AuPaBr6 (space group P-1) by HSE → theoretical least direct gap 2.77 eV, theoretical band gap with spin-orbit coupling 2.52 eV, theoretical least direct gap with spin-orbit coupling 2.53 eV
BaCa2OsO6(O2) (space group P-1) by HSE → theoretical least direct gap 1.01 eV, theoretical band gap with spin-orbit coupling 0.86 eV, theoretical least direct gap with spin-orbit coupling 0.93 eV
Ag4 Ni1 O6 Te1 (space group P-1, triclinic) by HSE → theoretical least direct gap 1.58 eV, theoretical band gap with spin-orbit coupling 1.46 eV
La2 Mn1 Ra1 S5 (space group I4/mcm, tetragonal) by HSE → theoretical least direct gap 2.37 eV, theoretical band gap with spin-orbit coupling 2.21 eV
CsRbPaBr6 (space group P-31c) by HSE → theoretical least direct gap 3.38 eV
Ge1 Mn1 O4 (space group Cmmm, orthorhombic) by HSE → theoretical least direct gap 2.16 eV
C4H6N4O (space group P21/c, monoclinic) by HSE → theoretical least direct gap 5.05 eV, theoretical band gap with spin-orbit coupling 4.99 eV
ordered Na1.5Li0.5PuO3 (space group C2/m, monoclinic) by r2SCAN+U → theoretical least direct gap 1.78 eV, theoretical band gap with spin-orbit coupling 1.57 eV
Cu1 Na5 O2 Se1 (space group P4/mmm, tetragonal) by HSE → theoretical least direct gap 3.20 eV, theoretical band gap with spin-orbit coupling 2.85 eV
As4 Ba3 O1 (space group P21/c, monoclinic) by HSE → theoretical least direct gap 1.03 eV, theoretical band gap with spin-orbit coupling 0.96 eV
Fr1 Ga9 Rb2 (space group I-4m2, tetragonal) by HSE → theoretical least direct gap 0.74 eV, theoretical band gap with spin-orbit coupling 0.46 eV, theoretical least direct gap with spin-orbit coupling 0.73 eV
C14H12N2O4Pb (space group P-1, triclinic) by HSE → theoretical least direct gap 3.59 eV, theoretical band gap with spin-orbit coupling 3.47 eV, theoretical least direct gap with spin-orbit coupling 3.54 eV
Ba1 Cu8 Mg2 O26 V6 (space group Pm, monoclinic) by HSE → theoretical least direct gap 3.02 eV
Ba3 Hf1 O9 Ti2 (space group P-3m1, trigonal) by HSE → theoretical least direct gap 3.80 eV, theoretical band gap with spin-orbit coupling 3.65 eV, theoretical least direct gap with spin-orbit coupling 3.72 eV
NaCo2(SO3)2(OH)·H2O (space group P-1) by HSE → theoretical least direct gap 4.65 eV
Cs2Li2HfS4 (space group C2/m) by r²SCAN → theoretical least direct gap 1.90 eV, theoretical band gap with spin-orbit coupling 1.89 eV
Cd1 Na1 O4 V1 (space group Cmcm, orthorhombic) by HSE → theoretical least direct gap 4.70 eV, theoretical band gap with spin-orbit coupling 4.70 eV
F7 Fr3 Pb2 (space group I4/mmm, tetragonal) by HSE → theoretical least direct gap 4.25 eV, theoretical band gap with spin-orbit coupling 3.33 eV, theoretical least direct gap with spin-orbit coupling 3.33 eV
Sr2CuTeS5 (space group Cmc21) by HSE → theoretical least direct gap 1.14 eV, theoretical band gap with spin-orbit coupling 0.97 eV
Co1 Cr3 O24 P6 (space group P1, triclinic) by HSE → theoretical least direct gap 0.33 eV
Tl3CeY2S6 (space group C2/m) by r2SCAN+rVV10 → theoretical least direct gap 0.87 eV
La1 S3 Y1 (space group Pnma, orthorhombic) by r²SCAN → theoretical least direct gap 1.20 eV; vs expt.: La1 S3 Y1 (P21/m): band gap 2.0 eV (at an unstated temperature)
In2 Li2 Se6 Si1 (space group Cc, monoclinic) by r2SCAN+rVV10 → theoretical least direct gap 1.95 eV; vs expt.: band gap 2.54 eV (powder)
Al1 Cs1 Cu1 F6 (space group Imma, orthorhombic) by r²SCAN → theoretical least direct gap 1.24 eV
K2Cu3As4O12 (space group C2/m) by HSE → theoretical least direct gap 3.68 eV
Cd1 P1 Sb1 Sr2 (space group Cmc21, orthorhombic) by r2SCAN+rVV10 → theoretical least direct gap 0.76 eV, theoretical band gap with spin-orbit coupling 0.72 eV
Cl6 K1 Mn2 Tl1 (space group C2/c, monoclinic) by HSE → theoretical least direct gap 5.41 eV, theoretical band gap with spin-orbit coupling 5.13 eV
Ac1 B4 Fe3 O12 (space group R32, rhombohedral) by HSE → theoretical least direct gap 3.66 eV, theoretical band gap with spin-orbit coupling 3.63 eV
C7NClF4 (space group Pca21) by HSE → theoretical least direct gap 4.47 eV, theoretical band gap with spin-orbit coupling 4.47 eV
ordered Cs0.2Rb0.8H (space group Immm, orthorhombic) by HSE → theoretical least direct gap 3.61 eV, theoretical band gap with spin-orbit coupling 3.61 eV
K2 Na1 O3 Tl1 (space group P21/c, monoclinic) by r²SCAN → theoretical least direct gap 1.72 eV, theoretical band gap with spin-orbit coupling 1.72 eV
Ba3Si4P6 (space group P21/m) by HSE → theoretical least direct gap 1.08 eV, theoretical band gap with spin-orbit coupling 1.08 eV